[PBEsol+SOC] VFeIr2 [Pmmm, orthorhombic]: total magnetic moment per atom = 0.6 Bohr magnetons per atom
[BEEF-vdW] L12-ordered CrPt3, (110) plane strained biaxially by +3%: total magnetic moment per atom = 0.7 Bohr magnetons per atom [experimental value: CrPt3 (Pm-3m): net moment = 0.63 μB/atom (from the magnetisation, on an annealed alloy)]
[HSE06 hybrid DFT] SrMnNiSi2 [C2, monoclinic]: total magnetic moment per atom = 0.7 Bohr magnetons per atom
[rVV10] beta-oxygen, +2% equibiaxial strain in (0001), other strain components zero: total magnetic moment per atom = 1.0 Bohr magnetons per atom
[PBE+U] Mn2CuF6 [P42/mnm]: total magnetic moment per atom = 1.0 Bohr magnetons per atom
[r2SCAN meta-GGA] Fe5NiSi2 [P-4m2]: total magnetic moment per atom = 1.5 Bohr magnetons per atom
[LDA+U] C4H12Br4FeAs [F-43m, cubic]: total magnetic moment per atom = 0.2 Bohr magnetons per atom
[HSE06 hybrid DFT] UFeS3 [Cmcm, orthorhombic] (remark: doubtful: it relaxed to a cell whose proportions differ from the given one's by over 8%): total magnetic moment per atom = 1.2 Bohr magnetons per atom